At the r²SCAN+D4 level, HgTe (space group P63/mmc, no. 194) shows a mean atomic volume of 28.3 A^3/atom. Experimentally, HgTe (F-43m) has a volume of 33.85 Å³/atom (diffraction).
According to r²SCAN+rVV10, CsAg3Te2 (space group P-1) (no spin) has a mean atomic volume of 29.4 A^3/atom.